Task: estimate the PBEsol result for Sr2CaNBi [P4/mmm].
Answer: bulk modulus B 51 GPa

Task: estimate the PET-OMAD-S (machine-learned potential) result for Al3Cu [Pm-3m].
Answer: bulk modulus B 85 GPa

Q: What does PBEsol give for Sc6InSnC2 [Fm-3m]?
A: The bulk modulus B is 108 GPa.

Q: What does LDA give for CsCl-type HfRu?
A: The bulk modulus B is 235 GPa.

Task: estimate the PBEsol result for half-Heusler HfPtGe [F-43m] (+2% isotropic strain within the (110) plane).
Answer: bulk modulus B 148 GPa

Task: estimate the SevenNet-0 (machine-learned potential) result for TiHfCP [P4/mmm].
Answer: bulk modulus B 193 GPa

Task: estimate the r2SCAN result for L12 zirconium trialuminide [Pm-3m].
Answer: bulk modulus B 111 GPa

Task: estimate the PBEsol result for lutetium pyrosilicate [C2/m].
Answer: bulk modulus B 154 GPa

Task: estimate the PET-OMat-S (machine-learned potential) result for PdPtSn2 [P-3m1].
Answer: bulk modulus B 108 GPa

Task: estimate the PET-OMAD-S (machine-learned potential) result for rock-salt NbC [Fm-3m] (at 7.5 GPa).
Answer: bulk modulus B 305 GPa
When NbC (Fm-3m) at ambient pressure is measured, the bulk modulus is 300 GPa (room-temperature experiment of Brown et al. 1966).

Task: estimate the PBEsol result for rock-salt sodium bromide [Fm-3m].
Answer: bulk modulus B 23 GPa
In experiments on it, the bulk modulus is 19.9 GPa (NaCl structure, 298 K, adiabatic).

Q: What does PBEsol give for Sc4SeS3 [Pm-3m]?
A: The bulk modulus B is 106 GPa.

Task: estimate the SevenNet-l3i5 (machine-learned potential) result for WMo3 [P2/m].
Answer: bulk modulus B 280 GPa

Q: What does PBEsol give for YSeH [P-6m2] (+2.4% uniaxial strain parallel to [11-20])?
A: The bulk modulus B is 85 GPa.

Q: What does PET-OMAD-S (machine-learned potential) give for Y4Se3S [Pm-3m]?
A: The bulk modulus B is 83 GPa.

Q: What does r2SCAN give for LiAg7 [Fm-3m]?
A: The bulk modulus B is 91 GPa.